crystal  symmetry  case  functional  remark  result  experiment
ε-FeSi  -  -1.5% axial strain in the [111] direction  GW (G0W0@PBE)  doubtful: the step to a band edge, which was taken from another method's bands, may not hold here  theoretical minimum direct band gap 0.158 eV  unstrained FeSi (P213): smallest direct gap 0.08 eV (single crystal, 4.2 K, infrared reflectivity and THz spectroscopy)
SrZrPd4Ga4  P4mm  -  rev-vdW-DF2  -  density of states N(E) averaged over approximately E_F ± 0.2 eV 0.574 states/eV per atom  -
rock-salt RbBr  Fm-3m  -1% biaxial strain in the (001) plane  PBE+D3(BJ)  -  volume per atom 40.3 Å³/atom  unstrained RbBr (Fm-3m): volume 40.65 Å³/atom (diffraction)
YAs3O8  Cm  -  HSE06@PBE  -  theoretical minimum direct band gap 3.084 eV  -